DFT results

DFT (PBEsol) run on InLiSSe [I2₁2₁2₁] finished: atomic volume = 24.0 Å³/atom
r2SCAN+rVV10 run on PbO [I4/m] finished: atomic volume = 22.4 Å³/atom; vs observed: PbO (P4/nmm): volume 19.88 Å³/atom (300 K, diffraction)
PET-OMat-S (machine-learned potential) run on La₂NiZn [Amm2] (remark: without LO-TO splitting) finished: highest-frequency Γ mode without LO–TO splitting = 170 cm^-1
WC run on Al₄AuRu₃ [Pmmm] (remark: doubtful: it includes the strain energy of another functional's geometry) finished: formation energy from the elements = -0.65 eV per atom